[r2SCAN+D3(BJ)] BiSe2 in C2/m: lattice constant a = 16.74 Å, b = 4.162 Å, c lattice constant = 12.09 Å, ρ_calc = 7.301 g/cc, average nearest-neighbor distance = 2.606 Å, β (conventional cell) = 127.6 deg
[HSE06+D3] C5H4F2OS2 in C2/c, +1.5% biaxial strain in the (100) plane: lattice constant a = 13.78 Å, b = 7.914 Å, c lattice constant = 7.430 Å, ρ_calc = 1.599 g/cc, average nearest-neighbor distance = 1.281 Å, distance from hydrogen to the closest atom in its first coordination shell = 1.087 Å
[HSE06+D3] C6H6S6 in P21/c, uniaxial strain ∥ [010]: +1.6%: lattice constant a = 8.082 Å, b = 6.260 Å, c lattice constant = 10.28 Å, ρ_calc = 1.764 g/cc, average nearest-neighbor distance = 1.311 Å, distance from carbon to the closest atom in its first coordination shell = 1.084 Å [experiment: C6H6S6 (P21/c): a = 8.111, b = 6.146, c = 10.242 Å (293 K, X-ray diffraction, on the paper's own axes)]
[r²SCAN] CaAu2Sn7 in I4/mmm, uniaxial strain ∥ [001]: +1.5%: lattice constant a = 4.676 Å, c lattice constant = 24.10 Å, ρ_calc = 7.973 g/cc, average nearest-neighbor distance = 2.998 Å, distance from tin to the closest atom in its first coordination shell = 2.900 Å, largest Sn–ligand distance in the first coordination shell = 3.440 Å